Simulation summary

Crystal, Symmetry, Case, Theory, Remark, Result, expt.
SnPtCa, P-62m, "(10-10) surface, film thickness 19.1 Å", HSE12s, doubtful: it includes the strain energy of another functional's geometry, surface formation energy 0.95 J/m², -
Sn2SrTe3, C2/m, "substitutional S impurity at the Te site (STe) (site 1 of 2), substituted fraction x = 1/15", DFT-r2SCAN, "doubtful: the cells may differ in a second way, such as a distortion that only some of them made, so their differences needn't come from the stated change", lattice parameter a 8.033 Å; unit cell dimension b 13.77 Å; length of lattice vector c 4.637 Å; mean distance between the dopant and its 6 nearest neighbours 3.164 Å; change in average atomic volume 0.052 %, -
Mg2TiO4 (magnesium orthotitanate), Pbam, "neutral Mg on the Ti site (MgTi), 28 atoms per supercell, pure elements as reference", DFT-HSE06, doubtful: it includes the strain energy of another functional's geometry, defect formation enthalpy ΔHf 8.27 eV, -
ordered MoS1.25Se0.25Te0.5, Pm, "neutral vacancy on the S sublattice (VS) (site 3 of 5), 24-site supercell", r²SCAN+D3(BJ), -, computed HOMO-LUMO gap 0.000 eV, -
anatase titanium dioxide, -, "substitutional La impurity at the Ti site (LaTi), substituted fraction x = 1/10", vdW-DF2, doubtful: it relaxed to a cell whose proportions differ from the given one's by over 8%, ΔE_sub 2.10 eV, -
Sn2ZnNa2S6, Fdd2, "substitutional In impurity at the Sn site (InSn), substituted fraction x = 1/8", vdW-DF2, -, computed maximum gap around the Fermi energy 1.328 eV; computed HOMO-LUMO gap 0.000 eV, "undoped Sn2ZnNa2S6 (orthorhombic, Fdd2): band gap 2.71 eV"
MoHf5N6, P-62m, "(10-10) surface, film thickness 13.8 Å", DFT-PBEsol, -, density of states within about 0.2 eV of the Fermi energy 0.449 states/eV per atom, -
inverse Heusler CoFe2Si, -, "neutral vacancy on the Si sublattice (VSi), 32-site supercell", mBEEF, -, density of states within about 0.4 eV of the Fermi energy 0.511 states/eV per atom; spin polarization around the Fermi energy -1.79 %; net spin magnetic moment per cell 43.19 μB; highest spin moment of any atom 2.785 μB, -
hexagonal GeSb4Te7, P-3m1, "W substituting for Sb (site 2 of 2), 1 in 16", r²SCAN+rVV10, -, lattice parameter a 4.258 Å; length of lattice vector c 24.04 Å; mean distance between the dopant and its 6 nearest neighbours 2.818 Å; change in average atomic volume -0.769 %, -
Ni2Co3Fe2, -, "(100)-oriented film, ≈8-Å-thick layer with the outermost Fe substituted by Ru, indices in the ordered crystal's lattice basis", HSEsol, -, vacuum work function 4.17 eV, -
ordered In0.2Ga0.8P, R3m, "(11-20) surface, film thickness 5.9 Å", HISS, -, ionisation energy 6.08 eV, -
Zr3SOSe3Te, Cm, -, r²SCAN+D3(BJ), doubtful: the cell and its end members may not have kept one structure, ΔH_mix relative to Zr3S2Se3Te (Cm) and Zr3O2Se3Te (Cm) -2.269 meV per atom, -
mcbirneyite (copper(II) orthovanadate), -, -, DFT-HSE06, -, computed maximum gap around the Fermi energy 2.798 eV; computed HOMO-LUMO gap 2.798 eV; highest spin moment of any atom 0.747 μB, "band gap 2.18 eV (powder, diffuse reflectance)"
BiSb2Te4, R-3m, "neutral Sb on the Te site (SbTe) (3-fold site), 28-site supercell", DFT-r2SCAN, doubtful, density of states within about 0.4 eV of the Fermi energy 0.390 states/eV per atom, -
cubic boron arsenide, F-43m, "substitutional Au impurity at the B site (AuB), substituted fraction x = 1/27", DFT-r2SCAN, -, ΔE_sub 3.56 eV, -
Ni2Co3O8, C2/m, "(100) surface, film thickness 4.4 Å", DFT-PBEsol, doubtful, surface formation energy 0.71 J/m², -
TiCrSiN, R3m, "(11-20) surface, film thickness 7.2 Å", DFT-HSE06, doubtful: this k-mesh is coarse for a metal, vacuum work function 3.51 eV, -
K2TaSnO6, Fm-3m, "neutral K vacancy, 30-atom cell", DFT-PBEsol, -, density of states within about 0.4 eV of the Fermi energy 0.591 states/eV per atom, -
In7AlPAs7, Pmm2, "neutral As vacancy (site 2 of 7), 32-atom cell, from the pure elements", DFT-r2SCAN, doubtful: it includes the strain energy of another functional's geometry, defect formation enthalpy ΔHf 2.47 eV, -
Al5PtCo2Ir2, P-1, "substitutional Pb impurity at the Al site (PbAl) (next to 6 Al, 3 Co, 4 Ir and 1 Pt), substituted fraction x = 1/15", DFT-PBEsol, -, density of states within about 0.4 eV of the Fermi energy 0.356 states/eV per atom, -
ordered CoGa0.75Al0.25, P4/mmm, "(110) surface, film thickness 4.0 Å", DFT-PBEsol, -, surface formation energy 2.03 J/m², -
alpha2-trititanium aluminide, -, "substitutional Ca impurity at the Ti site (CaTi), substituted fraction x = 1/18", DFT-r2SCAN, -, lattice parameter a 5.798 Å; length of lattice vector c 4.687 Å; mean distance between the dopant and its 12 nearest neighbours 2.975 Å; change in average atomic volume 3.099 %, -
Zn2CuP2O8, P-1, "neutral vacancy on the O sublattice (VO) (site 3 of 4), 26-site supercell", DFT-HSE06, doubtful, computed maximum gap around the Fermi energy 2.326 eV, -
Sr2IrGa2, C2/m, "neutral Ga vacancy (9-fold site), 30-atom cell", DFT-PBEsol, -, density of states within about 0.4 eV of the Fermi energy 0.664 states/eV per atom, -
δ-WN, P-6m2, -, DFT-HSE06, -, density of states within about 0.4 eV of the Fermi energy 0.429 states/eV per atom, -
Bi2CuFeO6, R3, "neutral vacancy on the Bi sublattice (VBi) (site 2 of 2), 40-site supercell", DFT-r2SCAN, not the ground state, average outward displacement of the defect's nearest neighbors 0.166 Å; displacement d_max of the most displaced host atom 0.272 Å, -
Al4Ga3LaO12, Cm, -, DFT-HSE06, -, average volume per atom 11.6 Å³/atom, -
MgLa2NbO6, R-3, -, DFT-PBEsol, -, bulk modulus K 158 GPa, -
NiPt5Fe6, Immm, "neutral vacancy on the Pt sublattice (VPt) (site 3 of 3), 36 atoms per supercell, pure elements as reference", BEEF-vdW, doubtful: it includes the strain energy of another functional's geometry, defect formation enthalpy ΔHf 1.76 eV, -
Ti5Te4, I4/m, "(101) surface, 13.8 Å film", DFT (LDA), doubtful: it includes the strain energy of another functional's geometry, surface formation energy 1.37 J/m², -
GaNaAs, C2/m, "(001) surface, film thickness 14.2 Å", DFT-r2SCAN, -, surface formation energy 0.25 J/m², -
Cu4NiPtCo2, P3m1, -, EAM (force field), -, bulk modulus K 144 GPa, -